DFT results

BKS (force field) run on β-cristobalite silica (space group I-42d), (001)-plane biaxial strain: +0.75% (remark: doubtful) finished: energy relative to the unstrained cell = 0.824 meV/atom, mean in-plane stress, positive in tension = 1.038 GPa
WC run on cubic indium phosphide (space group F-43m), (111)-plane biaxial strain: +0.75% finished: volume = 26.2 Å³/atom; vs experimental value: unstrained InP (F-43m): volume = 25.27 Å³/atom (diffraction)